DFT results

Q: What does r²SCAN give for the (001) surface of CuZn2Al (Pmm2)?
A: The surface energy per unit area is 0.74 J m-2.

Task: estimate the r2SCAN+rVV10, against HSE06's band edges result for a Sb atom occupying a S lattice site (Sb_S) in BaSnSeS (P2_1/c).
Answer: Sb acceptor level above the valence band maximum 0.76 eV and ionisation energy of the defect's deepest level with respect to the closer band edge 0.76 eV

Task: estimate the HSE result for BePdCl6 (P1).
Answer: calculated VBM–CBM gap 2.21 eV

Q: What does r²SCAN give for Cs2Ni3PdTe4 (C222) (remark: the magnetic order is undecided)?
A: The max. atomic moment is 0.87 μ_B, the saturation magnetization is 0.13 T, the abs((N_↑ − N_↓)/(N_↑ + N_↓)) at EF is 2 % and the energy advantage of parallel spin alignment over the best alternative arrangement is 0.0 meV per magnetic atom.

Q: What does r2SCAN+rVV10 give for CsCa2Cl5 (Cmmm)?
A: The formation enthalpy is -2.70 eV per atom.

Q: What does r²SCAN give for Y12O12(CN2)4TeSe (P21/m)?
A: The modulus of rigidity is 32 GPa and the E is 88 GPa.

Q: What does r2SCAN+rVV10 give for SbSe2 (C2/m)?
A: The atomic volume is 26.7 Å3/atom.

Task: estimate the r²SCAN result for the (010) surface of Co2PtGe4As2 (P2_1/c).
Answer: surface energy per unit area 1.13 J m-2

Task: estimate the the study of a defect (r2SCAN, against HSE06's band edges) result for interstitial H in Be2PoTe (P-4m2).
Answer: defect formation energy at mid-gap under the most favorable growth conditions 1.69 eV

Q: What does r2SCAN+rVV10 give for Cs2HfI4Cl2 (I4/mmm)?
A: The calculated VBM–CBM gap is 2.45 eV.

Q: What does vdW-DF3-opt2 give for RbPb2IBr4 (I4/mcm)?
A: The atomic volume is 33.5 Å3/atom.

Task: estimate the G0W0@r2SCAN (with r2SCAN's spin-orbit coupling added) result for LaY2O3(OH)Se (R-3m).
Answer: calculated lowest direct energy gap at the G0W0 level including spin–orbit interaction 4.14 eV and calculated offset of the smallest direct gap above the band gap in G0W0 with SOC 0.00 eV

Task: estimate the r2SCAN+rVV10 result for Pb2ThO4 (I4/mmm).
Answer: modulus of rigidity 36 GPa and E 88 GPa

Task: estimate the HSE result for magnesium dioxide (Pnnm).
Answer: calculated direct gap Eg^dir 5.80 eV
When MgO2 (Pa-3) is measured, the optical gap is 4.41 eV (nanostructure, UV-Vis absorption).

Q: What does HSE give for Dy2Pt2O7 (P21) (remark: 4f levels left out)?
A: The calculated direct gap Eg^dir is 1.79 eV.

Task: estimate the r²SCAN result for ZrTaSi2PS (P2_1/m).
Answer: particle elongation (Gibbs–Wulff construction) 1.18, flatness of the crystal's equilibrium form 1.08, dominant facet family's share of the equilibrium crystal shape (ECS) area 26 %, area-averaged γ of the equilibrium crystal shape (ECS) 1.23 J m-2, formation energy at a particle size of 5 nm -0.598 eV per atom and sphericity of the equilibrium crystal shape 0.93

Task: estimate the r2SCAN+rVV10 result for BaHgO2 (P6_3/mcm).
Answer: atomic volume 20.6 Å3/atom
As measured, BaHgO2 (P6322) has a volume of 20.59 Å³/atom (diffraction).

Q: What does r2SCAN+rVV10 give for rubidium pertechnetate (Pbcn)?
A: The atomic volume is 18.9 Å3/atom.
As measured, RbTcO4 (I41/a) has a volume of 18.70 Å³/atom (diffraction).

Task: estimate the RPBE result for the (110) surface of MnNi2Zn (Fm-3m) (slab: large).
Answer: carbon adsorption energy calculated with the RPBE functional 1.75 eV, oxygen adsorption energy calculated with the RPBE functional -0.24 eV and RPBE adsorption energy difference E_ads(C) − E_ads(O) 1.99 eV

Task: estimate the derived from HSE06, and from the study of self-trapping (r2SCAN+rVV10, with the carrier's self-interaction removed), with any spin-orbit correction result for K11CuSi12O12N12 (P1).
Answer: calculated conduction band minimum relative to the small hole polaron level, with any spin-orbit correction to Eg 2.36 eV

Task: estimate the HSE result for Mg4InAsTe4 (Cmc2_1).
Answer: calculated VBM–CBM gap 2.56 eV

Task: estimate the r²SCAN result for NaSc3Ga4Zr2N10 (R3m).
Answer: calculated VBM–CBM gap 0.00 eV

Q: What does GGA-PBEsol give for ordered NiGa0.75Al0.25 (Im-3m)?
A: The atomic volume is 11.8 Å3/atom.

Q: What does HSE06 with spin-orbit coupling give for Cu2MgGeSe4 (I-4)?
A: The calculated VBM–CBM gap is 1.20 eV.